MnSiN<sub>2</sub> (Pna2<sub>1</sub>, #33); LAK; magnetic moment: 0.00 μB per atom
Cs<sub>2</sub>MnCuI<sub>6</sub> (P-3m1, #164); PBE; magnetic moment: 0.40 μB per atom
NiO (Fm-3m), +0.8% biaxial strain in the (110) plane; r2SCAN (remark: not the ground state); magnetic moment: 1.00 μB per atom
MnO (P4<sub>2</sub>/mmc, #131); LDA (remark: not the ground state); magnetic moment: 1.43 μB per atom
Ta<sub>3</sub>IrNi<sub>2</sub> (Pmma, #51); PBE; magnetic moment: 0.00 μB per atom
W<sub>2</sub>TaReS<sub>8</sub> (P-6m2, #187), uniaxially strained by +1% along [11-20]; r2SCAN+D3(BJ); magnetic moment: 0.05 μB per atom
FePt (R-3m, #166); PBEsol; magnetic moment: 1.57 μB per atom; vs measured: FePt (P4/mmm): net moment 1.7 μB/atom
CrAlO<sub>2</sub>Cl<sub>2</sub> (Pmm2, #25), [010] axis strained by +3%, remaining dimensions unchanged; LDA+U; magnetic moment: 0.50 μB per atom
hexagonal GdCl<sub>3</sub>; r2SCAN; magnetic moment: 1.75 μB per atom; vs measured: saturation moment per atom 1.75 μB
MnTeO3F (P21/c); r2SCAN; magnetic moment: 0.67 μB per atom
MnCoB<sub>2</sub> (Pmn2<sub>1</sub>, #31); PBEsol; magnetic moment: 0.47 μB per atom; vs measured: Co0.5Mn0.5B (alloy, Pnma): saturation moment per atom 0.4245 μB (VSM)
Ti<sub>7</sub>Pt<sub>15</sub>Ni<sub>6</sub> (P-3m1, #164); PBE; magnetic moment: 0.00 μB per atom
VS<sub>2</sub>, sheet, at the lattice parameters of TaS<sub>2</sub>; WC; magnetic moment: 0.28 μB per atom
TiBiFe2O6 (R3); HSE06 (remark: not the ground state); magnetic moment: 0.90 μB per atom
FeCo6Pt7 (P4/mmm), -1.5% biaxial strain in the (001) plane, other dimensions held; PBE; magnetic moment: 1.20 μB per atom
MgCdCu2O4 (Pm), +1.2% shear strain between [010] and [100]; PBE; magnetic moment: 0.19 μB per atom